With DFT (r2SCAN), we obtain for BaTaSbO₆ (P312) an average volume per atom of 15.8 A^3/atom.

Calculations on Ba₃SbTe (P3m1) with r2SCAN+rVV10 (remark: the magnetic order is undecided) yield a net magnetic moment μ of 0.20 μB/atom.

Calculations on Cu₃Al₁₅TeS₂₃ (P1) with hybrid DFT (HSE06) yield a calculated band-gap energy of 2.63 eV.

With DFT (PBEsol), we obtain for LaScGe₃ (lanthanum scandium germanide) (P6₃/mmc) a G-modulus of 49 GPa and a Young's modulus of 122 GPa.

Experimentally, GaAs (F-43m) has an electronic permittivity of 10.88. Calculations on GaAs (gallium arsenide) with DFT (r2SCAN) yield an electronic part of the relative permittivity at the r²SCAN level of 11.64.

With HSE06 with spin-orbit coupling where it matters, over all directions, we obtain for Be₂GaPN₄ (Pnma) an electron band mass of 0.44 m_e.

Calculations on PbCu16Be7Ge7SiSe32 (P-42m) with DFT (PBEsol) yield a ΔE_f of -0.32 eV atom⁻¹.

With the study of adsorption in BEEF-vdW (on RPBE's structures), we obtain for the (10-1) surface of PdIrO4 (P2/m) (slab: large) a BEEF-vdW uncertainty in the adsorption energy of OH of 0.22 eV.

Calculations on Sc₄AsTe₄ (I4/m) with DFT (r2SCAN) yield an average volume per atom of 27.0 A^3/atom.

With DFT (r2SCAN), we obtain for a (010)-oriented Cu₂SiSe₃ surface (Cc) a specific surface energy of 0.39 J/m².

With DFT (r2SCAN), we obtain for a (0001)-oriented Li₃In₃Ga₂Nb₄O₈ surface (P-3) (remark: on the Ga side of (0001), next to Ga) an energy barrier for dissociating gaseous H₂O on the surface (r²SCAN) of 1.25 eV, a r2SCAN E_act for H₂O_ads dissociation of 1.39 eV, a r2SCAN saddle-point energy for H₂O dissociation of 1.25 eV and an adsorption energy ΔE_ads of H₂O dissociated into neighboring fragments, calculated with r2SCAN of 0.51 eV.

Calculations on LaRhGeO₅ (Pbam) with DFT (r2SCAN) yield a ΔE_f of -2.20 eV atom⁻¹.

Calculations on RhTaO₄ (rhodium tantalum oxide) (Cmm2) with DFT (r2SCAN) yield a volumetric mass density of 8.60 g/cc, an energy above the convex hull of competing phases of 27 meV atom⁻¹ and a cohesive energy E_c of 6.30 eV atom⁻¹.

With DFT (r2SCAN), we obtain for ScH₂Br (Pca2₁) a net magnetic moment μ of 0.00 μB/atom.

With DFT (r2SCAN), we obtain for a v_Y⁰ center in perovskite-type YRh₃B (Pm-3m) a net magnetic moment of the vacancy supercell relative to the pristine supercell of -3.2 μB.

Calculations on NaLa₃SiSe₃ (I4₁32) with DFT (r2SCAN) yield a bulk modulus B of 50 GPa.